MACE-MPA-0 (machine-learned potential) gives ThNpO2Se2 (Imma) an isotropic shear modulus μ (Hill approximation) of 43.20 GPa, an isotropic Young's modulus in the Voigt–Reuss–Hill (VRH) scheme of 113.3 GPa, a highest Gamma-point phonon wavenumber of the calculated cell of 471.8 cm⁻¹, an energy of mixing ΔE_mix (reference states: NpOSe and ThOSe, both in space group P4/nmm) of 36.44 meV/atom, an isotropic Poisson ratio (VRH) of 0.311 and an isotropic aggregate VP of 3.998 km/s. HISS+SOC predicts that Be2ZnTe3(010) surface (Cc) (6.1 Å film) has an ionisation energy of 5.9 eV. HSE06 gives a (100)-oriented film of CaAl2Te4 (about 12 Å thick (on the ordered crystal's own axes), with S for the outermost Te) a computed direct gap Eg,dir of 2.745 eV. PBEsol gives Fe3Co2(110) surface (P4/mmm) (7.9 Å film) a density of states N(E) averaged over approximately EF ± 0.2 eV of 0.733 states/eV per atom, a spin polarisation of the electronic states near the Fermi level of -54.07 % and a highest spin magnetic moment among all atomic sites of 2.869 μB. PBEsol gives MnAl5 (P-62m) a computed E_gap (HOMO-LUMO) of 0.000 eV. HSE06 gives Sc2PdCu(110) surface (P4/mmm) (6.9 Å film) (remark: doubtful: it includes the strain energy of another functional's geometry) a γ_surf of 1.3 J/m2. r2SCAN predicts that Sc3Ni3LiZn2Al3 (Imm2) has an average distance d_avg from Li to the 8 nearest atoms of 2.648 angstrom. optB88-vdW gives the (100) surface of BaCuAs (I41md) (11.0 Å film) (remark: doubtful: it includes the strain energy of another functional's geometry) a γ_surf of 1.0 J/m2. HSE06+D3(BJ) predicts that an oxygen-for-nitrogen substitution (site 1 of 9) in BiN9 (P-1) (1 in 36) has a computed largest energy gap near the Fermi level of 2.716 eV and a computed E_gap (HOMO-LUMO) of 0.000 eV. rev-vdW-DF2 gives a neutral vacant selenium site (site 2 of 3) in TaSn4S7Se3 (P3m1) (45-atom cell) a density of states N(E) averaged over approximately EF ± 0.4 eV of 0.193 states/eV per atom. BLYP predicts that an iron-for-vanadium substitution in zircon-type lutetium orthovanadate (I4_1/amd) (1 in 6) (remark: doubtful: it includes the strain energy of another functional's geometry) has a substitution energy E_sub of 5.8 eV. PET-MAD-S 1.6 (machine-learned potential) predicts that a neutral vacant sulfur site (site 1 of 2) in Sc4AsS3 (I4/mmm) (32-atom cell, from the pure elements) has an energy of formation of 4.4 eV. PBEsol gives In5GaAsPSb4 (Cm) a computed Eg of 0.0 eV. r2SCAN predicts that a (110)-oriented film of LiNi2Si (about 10 Å thick, with Cd for the outermost Li) has a density of states N(E) averaged over approximately EF ± 0.2 eV of 0.559 states/eV per atom. Experiment gives ScNbO4 (P2/c) an optical gap of 4.8 eV (from a fit with excitons, not a Tauc plot, at room temperature, by diffuse reflectance, on a powder). r2SCAN gives an yttrium-for-niobium substitution in wolframite-type scandium niobate (P2/c) (1 in 4) a computed largest energy gap near the Fermi level of 3.603 eV and a computed E_gap (HOMO-LUMO) of 0.018 eV. PBEsol gives SrAg8Ga4 (C2/m) a density of states N(E) averaged over approximately EF ± 0.4 eV of 0.307 states/eV per atom.